{"formula": "Pb2Cu2ScCa", "sg": "P-3m1, No. 164", "case": "+0.5% (0001) biaxial strain", "xc": "SevenNet-0 (machine-learned potential)", "min. optical phonon freq. at Γ (imag. as negative) [cm^-1]": 48.65}
{"formula": "rock-salt CaSe", "sg": "Fm-3m", "xc": "r2SCAN", "calculated band gap [eV]": 2.5, "measured": "band gap 3.85 eV"}
{"formula": "Zr2TiV3O2", "sg": "Imm2", "xc": "r2SCAN", "volume per atom [Å3/atom]": 14}
{"formula": "CaHgO2", "sg": "R-3m", "case": "+3% uniaxial strain along [11-20]", "xc": "PBEsol", "volume per atom [Å3/atom]": 17}
{"formula": "GeSi5N8", "sg": "F-43m, No. 216", "case": "at a pressure of 2 GPa", "xc": "PBEsol", "volume per atom [Å3/atom]": 8}
{"formula": "B2AsP", "sg": "P-4m2", "xc": "HISS", "calculated band gap [eV]": 2.1}
{"formula": "SnMnBa", "sg": "P4/nmm, No. 129", "xc": "rVV10", "magnetic moment per atom [μ_B/atom]": 0.0}
{"formula": "NiCo5", "sg": "P4/mmm, No. 123", "xc": "LDA", "calculated band gap [eV]": 0.0}
{"formula": "VZrBr6", "sg": "P-31m, No. 162", "case": "at a pressure of 3 GPa", "xc": "PBEsol+SOC", "magnetic moment per atom [μ_B/atom]": 0.0}
{"formula": "Al2GaN3", "sg": "P4/nmm, No. 129", "case": "at a pressure of 10 GPa", "xc": "HSE06", "calculated band gap [eV]": 4.1, "measured": "Al2GaN3 (alloy, P63mc): band gap 4.87 eV (film, optical transmittance and reflectance)"}
{"formula": "Al3AsSb2", "sg": "I-4m2", "case": "-3% uniaxial strain along [001]", "xc": "PBEsol+D3(BJ)", "calculated direct gap Eg,dir [eV]": 0.858}
{"formula": "FeB", "sg": "Cmcm", "case": "-1.2% biaxial strain in the (001) plane", "xc": "PBEsol", "magnetic moment per atom [μ_B/atom]": 0.5, "measured": "unstrained FeB (FeB type, Pnma): saturation moment per atom 0.56 μB (bulk magnetic measurements)"}
{"formula": "Cd4S3Te", "sg": "Pmn2_1, No. 31", "xc": "TM", "CBM effective mass [mₑ]": 0.12}
{"formula": "Ga2ZnHf", "sg": "C2/m, No. 12", "xc": "HSE06", "volume per atom [Å3/atom]": 16}
{"formula": "Os2Se5", "sg": "C2/m", "xc": "PBEsol", "min. optical phonon freq. at Γ (imag. as negative) [cm^-1]": 54.14}
{"formula": "cubic GaSb", "xc": "PBEsol", "volume per atom [Å3/atom]": 29}